* CuBa2S2Br2 [I4/mmm]: rev-vdW-DF2 magnetic moment 0.0 μB/atom
* Ga2Ag3Ca [Cmmm]: DFT-r2SCAN magnetic moment 0.0 μB/atom
* V8O [P4_2/mnm]: r2SCAN+rVV10 magnetic moment 0.0 μB/atom
* AuLuO2 [R-3m]: DFT-r2SCAN magnetic moment 0.0 μB/atom
* Pt2Pd5 [C2/m]: DFT-PBEsol magnetic moment 0.0 μB/atom
* AlMg2AsN4 [Pmn2_1]: DFT-r2SCAN magnetic moment 0.0 μB/atom
* ZrY2N3 [C2/m]: DFT-r2SCAN magnetic moment 0.0 μB/atom
* B20 MnSi [P213]: DFT-r2SCAN magnetic moment 1.0 μB/atom [lab value: saturation moment per atom = 0.2 μB (cubic B20, single crystal, SQUID magnetometry)]
* Ga2Zn4O7 [P6_3/mmc]: DFT-r2SCAN magnetic moment 0.0 μB/atom
* ZnYCsTe3 [Cmcm]: DFT-r2SCAN magnetic moment 0.0 μB/atom
* V5P2N [Pbam]: DFT-r2SCAN magnetic moment 0.0 μB/atom
* Rb2Sb4S7 [P-1]: r2SCAN+rVV10 magnetic moment 0.0 μB/atom
* AlCdGd3S7 [P6_3]: DFT-r2SCAN (remark: the magnetic order is undecided) magnetic moment 0.0 μB/atom
* SnIn2O5 [Cmcm]: r2SCANh magnetic moment 0.0 μB/atom
* TiFePd6 [P4/mmm]: r2SCAN+rVV10 (remark: the magnetic order is undecided) magnetic moment 0.6 μB/atom
* NaLa6OsI12 [R-3]: DFT-HSE06 magnetic moment 0.0 μB/atom